## Hf2TiMnAl3 in P6mm, -1% uniaxial strain along [11-20]
r2SCAN results
remark: doubtful
magnetic moment: 0.31 Bohr magnetons per atom

## VTi3Si2Ge2 in Pm, on the lattice of ZrTi3Si2Ge2
r2SCAN results
density of states N(E) averaged over approximately EF ± 0.2 eV: 0.628 states/eV per atom

## Ti2RuNiAl2 in P-6m2
RPA@r2SCAN results
enthalpy of formation: -0.48 eV atom⁻¹

## BaGaN in P4/nmm
HSE06 results
calculated electronic band gap: 0.00 eV

## YbNi2Si2 in I4/mmm, +0.75% biaxial strain in the (100) plane
PBEsol results
density of states N(E) averaged over approximately EF ± 0.2 eV: 1.388 states/eV per atom
strain energy: 1.116 meV per atom
mean in-plane stress σ∥ (positive = tensile): 1.688 GPa

## Rb2Li2ZnCdSe4 in C222
PBEsol results
εs: 10.8

## stannite-type Cu2HgGeS4
r2SCAN results
volume: 19.9 Å³ per atom
experimental value: volume 19.84 Å³/atom (diffraction)

## MgGeP2O8 in C2/m
PBEsol results
modulus of rigidity (Hill average): 72.39 GPa
modulus of elasticity (Hill average): 172.8 GPa
Poisson's ratio (Voigt–Reuss–Hill average): 0.194
polycrystalline longitudinal elastic wave velocity vl: 7.109 km/s
polycrystalline shear wave velocity: 4.381 km/s

## CdPbF6 in R-3
DD-RSH-CAM results
calculated smallest direct gap: 7.648 eV

## KLi2Sb in Amm2
LDA results
volume: 27.1 Å³ per atom

## LaYCo in Immm, at 6 GPa
HSE06 results
calculated electronic band gap: 0.00 eV

## ScZr2N3 in P-3m1
PBEsol results
remark: doubtful: two programs disagree under PBEsol
stiffness matrix element C11: 465.6 GPa

## Cs4BeBi2 in R-3m
PET-OMat-S+D3(BJ) (machine-learned potential) results
minimum optical phonon frequency ω_min at the Γ point (imaginary modes negative): 22.36 1/cm

## HfAg2 in P4/nmm, at 2.5 GPa
TM results
remark: doubtful
density of states N(E) averaged over approximately EF ± 0.2 eV: 0.348 states/eV per atom

## CsLiZnTe2 in I-4m2
r2SCAN+D3(BJ) results
enthalpy of formation: -1.05 eV atom⁻¹

## Ti3Co4Zn in R-3m
r2SCAN results
magnetic moment: 0.25 Bohr magnetons per atom

## Al2PTaO8 in Cmmm
r2SCAN results
ρ: 5.971 g cm⁻³
mean distance to the closest neighbouring atom: 1.798 Å
lattice parameter along the a axis: 6.122 Å
lattice parameter b: 6.239 Å
lattice parameter c: 5.735 Å
average distance from the Ta site to its 6 nearest neighbors: 1.969 Å

## TiRuIr6 in P4/mmm
OFR2 results
density of states N(E) averaged over approximately EF ± 0.2 eV: 0.830 states/eV per atom

## W5Ta4 in C2/m
MACE-MPA-0 (machine-learned potential) results
modulus of rigidity (Hill average): 109.3 GPa
modulus of elasticity (Hill average): 293.3 GPa
Poisson's ratio (Voigt–Reuss–Hill average): 0.341
polycrystalline longitudinal elastic wave velocity vl: 5.030 km/s
polycrystalline shear wave velocity: 2.471 km/s
Debye temperature ΘD from the average sound velocity: 321.8 K

## RbCd2BO3Br2 in R32
PBEsol results
Debye temperature ΘD from the average sound velocity: 164.5 K

## Rb2N2F in C2/m
AM05 results
density of states N(E) averaged over approximately EF ± 0.4 eV: 0.423 states/eV per atom

## tetragonal perovskite SRO in I4/mcm, +1% uniaxial strain along [001]
MACE-MPA-0 (machine-learned potential) results
remark: without LO-TO splitting
maximum zone-center phonon frequency (no LO-TO splitting): 589 1/cm

## ruthenium diboride in Pmmn, +0.5% biaxial strain in the (100) plane
r2SCAN results
density of states N(E) averaged over approximately EF ± 0.2 eV: 0.187 states/eV per atom
strain energy: 0.923 meV per atom
mean in-plane stress σ∥ (positive = tensile): 3.324 GPa

## V3Al in P4/mmm
r2SCAN results
minimum optical phonon frequency ω_min at the Γ point (imaginary modes negative): 185.5 1/cm

## Rb2Ag2SeTe in P-6m2, -3% biaxial strain in the (10-10) plane, other dimensions held
PBEsol results
remark: without LO-TO splitting
maximum zone-center phonon frequency (no LO-TO splitting): 187 1/cm

## MnFe2Si in Fm-3m
WC results
magnetic moment: 0.75 Bohr magnetons per atom
experimental value: saturation moment per atom 0.44 μB (L2_1)

## fluorine in I4/m, at 0.5 GPa
PET-OMat-S+D3(BJ) (machine-learned potential) results
volume: 15.8 Å³ per atom

## Zr2Co2Ni in Immm
PBEsol results
remark: without LO-TO splitting
maximum zone-center phonon frequency (no LO-TO splitting): 281 1/cm

## SrZn2PtGe in I4mm
r2SCAN results
density of states N(E) averaged over approximately EF ± 0.2 eV: 0.350 states/eV per atom
polarization-averaged intraband plasma energy: 4.857 eV
in-plane Drude plasma frequency: 4.402 eV
Drude ħω_p (c-axis component): 5.660 eV
orientation-averaged ρλ product: 16.89 10⁻¹⁶ Ω m²
ab-plane ρ × λ: 18.55 10⁻¹⁶ Ω m²

## Ga2PSb in C2/m
HSE12s results
minimum optical phonon frequency ω_min at the Γ point (imaginary modes negative): 57.26 1/cm

## LaMgAsO in P4/nmm
r2SCAN+rVV10 results
enthalpy of formation: -2.28 eV atom⁻¹

## GaB4P4Sb in I-4
r2SCAN results
minimum optical phonon frequency ω_min at the Γ point (imaginary modes negative): 172.6 1/cm
orientation-averaged phonon thermal conductivity at room temperature: 85.73 W/mK
κph(300 K) perpendicular to the c axis: 82.27 W/mK
lattice thermal conductivity κL along c at room temperature: 92.66 W/mK
isotopically pure lattice thermal conductivity κ_pure at room temperature, averaged over x, y and z: 91.11 W/mK